orthorhombic ordered PbZr0.5Ti0.5O3 (Pmm2) by r2SCAN meta-GGA (remark: doubtful: it includes the strain energy of another functional's geometry) -> E_f -2.66 eV/atom
LaLuO3 (P3m1) by DFT (PBEsol) (remark: doubtful: it includes the strain energy of another functional's geometry) -> E_f -3.57 eV/atom
rhombohedral intermetallic Fe3Mn (R-3m) by MACE-MPA-0 (machine-learned potential) -> E_f 0.06 eV/atom
trigonal AuLiBrI (P3m1) by PBE+D3(BJ) -> E_f -0.77 eV/atom
monoclinic yttrium gallium nitride YGa5N6 (P2/m) by LAK (remark: doubtful: it includes the strain energy of another functional's geometry) -> E_f -0.37 eV/atom
B20 NiSi by DFT (PBE) (remark: doubtful: it includes the strain energy of another functional's geometry) -> E_f -0.38 eV/atom [experiment: NiSi (Pnma): formation enthalpy = -86.3 kJ/mol]
cubic intermetallic LiPtIn2 (Fm-3m) by PET-OMat-S (machine-learned potential) -> E_f -0.51 eV/atom
tetragonal barium tin titanium oxide Ba2SnTiO6 (P4/mmm), input geometry: Pmm2, No. 25 by MACE-MPA-0 (machine-learned potential) -> E_f -2.77 eV/atom